{"compound": "trigonal BaSrAg₂As₂", "space_group": "P3̄m1", "method": "DFT-PBE", "ρ_calc [g/cm³]": 6.09, "energy relative to the most stable decomposition products [meV per atom]": -1, "E_coh [eV atom⁻¹]": 3.22, "electronic DOS g(EF) [per eV per atom]": 0.004}
{"compound": "orthorhombic KAuO₂", "space_group": "Pmmm", "method": "r2SCAN+rVV10", "incompressibility [GPa]": 63}
{"compound": "anti-Ruddlesden–Popper Ba₄As₂O", "space_group": "I4/mmm", "method": "DD-r2SCANH with spin-orbit coupling", "theoretical bandgap [eV]": 1.43}
{"compound": "CaGeO3 perovskite", "space_group": "Pnma", "method": "DFT (r2SCAN)", "shear modulus [GPa]": 116.3, "Young's modulus (Y) [GPa]": 292, "lab value": "shear modulus 109.5 GPa (ultrasonic interferometry with synchrotron X-rays)"}
{"compound": "cubic KRhO₃", "space_group": "Pm3̄m", "system": "double counting: following, kelvin: 600", "method": "PBEsol+DMFT at 600 K, paramagnetic", "Eg (DMFT, paramagnetic) [eV]": 0.0, "m*/m_band (DMFT)": 1.4, "γ_DMFT per f.u. [mJ/(mol K²)]": 29.6, "largest long-lived local moment along one axis in paramagnetic DMFT [Bohr magnetons]": 0.6, "maximum DMFT instantaneous local moment √⟨m_z²⟩ [Bohr magnetons]": 1.57}
{"compound": "orthorhombic NaBeP", "space_group": "Pnma", "method": "hybrid DFT (HSE06)", "theoretical bandgap [eV]": 2.25}
{"compound": "Hf3CoOs3Si2", "space_group": "P-62m", "method": "DFT (r2SCAN)", "magnetic moment per atom [μ_B/atom]": 0.00}
{"compound": "trigonal LiMnSe₂", "space_group": "P3m1", "method": "r2SCAN+rVV10", "ρ_calc [g/cm³]": 3.87, "energy relative to the most stable decomposition products [meV per atom]": 210, "E_coh [eV atom⁻¹]": 3.44, "electronic DOS g(EF) [per eV per atom]": 0.45}
{"compound": "monoclinic AgCoF₃", "space_group": "C2/m", "method": "r2SCAN+U", "remark": "the magnetic order is undecided", "magnetic moment per atom [μ_B/atom]": 0.60}
{"compound": "orthorhombic HfNiAs", "space_group": "Pnma", "method": "DFT (r2SCAN)", "magnetic moment per atom [μ_B/atom]": 0.00}
{"compound": "rhombohedral CaPb₂I₆", "space_group": "R3̄", "method": "vdW-DF-cx", "ρ_calc [g/cm³]": 5.45}
{"compound": "rhombohedral K₄Ta₃NbO₁₂", "space_group": "R3̄m", "system": "compare: mixture", "method": "DFT-PBEsol", "V_PBEsol [Å^3/atom]": 14.73, "PBEsol formation energy [eV atom⁻¹]": -2.657}